Computed values

- wolframite indium tantalate in No. 13: MACE-MPA-0 (machine-learned potential) volume per atom 12.5 Å³/atom; vs experimental value: volume 11.98 Å³/atom (diffraction)
- As2B5NP2 in No. 160: GGA-PBEsol volume per atom 11.3 Å³/atom
- ZrAl in P4/mmm: GGA-PBEsol volume per atom 18.7 Å³/atom
- MgCuO2 in Pmn21: SevenNet-0 (machine-learned potential) volume per atom 12.0 Å³/atom
- PbSiGe2 in P-4m2: GGA-PBEsol volume per atom 25.8 Å³/atom
- B12FeHo8Rh4 in No. 12: GGA-PBE volume per atom 14.1 Å³/atom
- cubic potassium zinc fluoride, -1.5% uniaxial strain along [001]: GGA-PBE volume per atom 13.9 Å³/atom; vs experimental value: unstrained KZnF3 (Pm-3m): volume 13.29 Å³/atom (diffraction)
- ZrGeO4 (zirconium germanate) in No. 65: MACE-MPA-0 (machine-learned potential) volume per atom 11.5 Å³/atom; vs experimental value: ZrGeO4 (I41/a): volume 10.41 Å³/atom (diffraction)
- CdHgSTe in No. 156, -0.75% uniaxial strain along [11-20]: Stillinger-Weber (force field) volume per atom 28.9 Å³/atom
- B1 lithium bromide: PBE+D4 volume per atom 20.0 Å³/atom; vs experimental value: volume 20.81 Å³/atom (diffraction)
- Al3B5N8 in No. 156, at 2 GPa: r2SCAN+D3(BJ) volume per atom 9.6 Å³/atom
- Ba2HfO4 in No. 139: PET-MAD-S 1.6 (machine-learned potential) volume per atom 16.7 Å³/atom
- TiNb2TaC4 in P2/m, +3% uniaxial strain along [100]: MACE-MPA-0 (machine-learned potential) volume per atom 11.2 Å³/atom
- Co2NiRuSi8 in No. 160: GGA-PBE volume per atom 13.5 Å³/atom
- AlAs2In2Sb in No. 156: GGA-PBE volume per atom 29.6 Å³/atom
- MgZnAl4O8 in F-43m: rigid-ion Morse (force field) volume per atom 9.4 Å³/atom
- C2Ge2Si3Zr in No. 156, at 6 GPa: GFN1-xTB (tight binding) volume per atom 16.3 Å³/atom
- AlTaO4 (aluminum tantalate) in No. 12, -3.6% biaxial strain in the (001) plane: GGA-PBE volume per atom 11.4 Å³/atom; vs experimental value: unstrained AlTaO4 (C2/m): volume 11.73 Å³/atom (diffraction)
- Mg4Ag3Au in Im-3m: GGA-PBEsol volume per atom 17.5 Å³/atom
- ReSe6SnW in No. 8, +2% biaxial strain in the (001) plane: PBE+D3(BJ) volume per atom 22.0 Å³/atom
- ordered Cd0.625Hg0.375Te in No. 6, +1.5% biaxial strain in the (010) plane: Stillinger-Weber (force field) volume per atom 34.4 Å³/atom
- SnMgO2 in Pm, at 1.5 GPa: rev-vdW-DF2 volume per atom 15.7 Å³/atom
- WMo3N4 in Fmm2: PET-MAD-S 1.6 (machine-learned potential) volume per atom 10.1 Å³/atom
- Pt2Sb2Y in No. 139: PET-OMat-S (machine-learned potential) volume per atom 23.2 Å³/atom